First-principles data

Mg₂OsGa₃ (R3̄m, rhombohedral) by DFT-PBEsol -> stiffness matrix element C33 266.4 GPa, stiffness matrix element C44 80.50 GPa, Γ-point frequency of the computational cell's topmost phonon branch 313.1 1/cm, νH 0.255, longitudinal acoustic velocity (polycrystalline average) 5.102 km/s, speed of sound (shear waves, polycrystal) 2.925 km/s
AlB₄N₅ (I4̄m2, tetragonal), -1% isotropic strain within the (100) plane by DFT-PBEsol -> computed bandgap energy 3.04 eV
Ti2ZrMoSe8 (P2/m) by DFT-HSE06 -> density of states within about 0.4 eV of the Fermi energy 0.169 states/eV per atom, spin polarisation in the vicinity of the Fermi level 46.79 %, max. atomic spin moment ms 1.717 μ_B
Mg3Co4Ga (P4/mmm) by DFT-PBEsol -> frequency of the lowest Γ-point optical mode (negative values denote imaginary frequencies) 102.2 1/cm
PdGe₂ (Cmce, orthorhombic) by DFT-r2SCAN -> longest Ge–neighbour distance in the first coordination sphere 2.663 angstrom
Hf₃In₂ (R3̄m, rhombohedral), at a pressure of 2 GPa by DFT-HSE06 -> density of states within about 0.2 eV of the Fermi energy 0.611 states/eV per atom
Nb₂ReSe₄Te₂ (P3m1, trigonal) by TM -> computed bandgap energy 0.00 eV
B2 iron rhodium by vdW-DF-cx -> θD from elastic constants 395.8 K
Hf2CoCu3Al2 (P3m1) by DFT-HSE06 -> density of states within about 0.2 eV of the Fermi energy 0.405 states/eV per atom
Zn₆Te₅Se (C2/m, monoclinic) by DFT-PBEsol -> ΔHf -0.19 eV per atom
wurtzite-stannite Cu₂CdSiS₄, +1.5% isotropic strain within the (010) plane by DFT-HSE06 -> atomic volume 19.8 Å^3/atom [experiment: unstrained Cu2CdSiS4 (Pmn21): volume = 19.24 Å³/atom (diffraction)]
PtPd₅ (P6̄2m, hexagonal) by DFT-PBEsol -> atomic volume 14.7 Å^3/atom
Rb₂Cu₂STe (Amm2, orthorhombic), uniaxial strain ∥ [010]: +1.5% by DFT-HSE06 -> a 5.192 angstrom, b lattice parameter 5.393 angstrom, unit-cell edge length c 15.40 angstrom, density 3.526 g/cc, mean nearest-neighbour distance 2.650 angstrom, minimum first-shell coordination distance d_min of Te 2.454 angstrom
shandite Co₃Sn₂S₂, -0.5% isotropic strain within the (101̄0) plane by PET-OMat-S (machine-learned potential) -> ΔE vs. the undeformed cell 0.477 meV atom⁻¹, mean in-plane normal stress in the tension-positive convention -0.982 GPa
BaSrZr₂O₆ (Amm2, orthorhombic), +1% isotropic strain within the (100) plane by rigid-ion Morse (force field) (remark: doubtful) -> atomic volume 14.8 Å^3/atom
Lu₃PdNi₂ (P4/mmm, tetragonal) by MACE-MPA-0 (machine-learned potential) -> stiffness matrix element C44 31.49 GPa, νH 0.329, longitudinal acoustic velocity (polycrystalline average) 3.600 km/s, speed of sound (shear waves, polycrystal) 1.816 km/s, θD from elastic constants 227.5 K
In₅GaSb₅As (P3m1, trigonal) by vdW-DF-cx -> computed bandgap energy 0.00 eV
TiTaW₄ (F4̄3m, cubic) by WC (remark: doubtful: it includes the strain energy of another functional's geometry) -> ΔHf 0.06 eV per atom
Sc3Y2Ga2N7 (R3m), +2.4% biaxial strain in the (0001) plane, other dimensions held by EV93 -> computed bandgap energy 0.67 eV
Pb₇SnSe₈ (Fm3̄m, cubic), +0.5% isotropic strain within the (001) plane by DFT-HSE06 -> atomic volume 29.4 Å^3/atom
Na₂LiAg₃C₆ (R32, rhombohedral) by BEEF-vdW -> CBM effective mass 0.47 m₀
Ba₃Fe₃Si₂TaO₁₄ (P321, trigonal), spin-parallel state by LC-ωPBE -> net spin moment 0.65 μB/atom
ordered Cd₀.₆Mg₀.₄Se (Imm2, orthorhombic) by SevenNet-0+D3(BJ) (machine-learned potential) -> atomic volume 27.6 Å^3/atom
H₈As₂ClF (F4̄3m, cubic) by vdW-DF3-opt1 -> atomic volume 11.3 Å^3/atom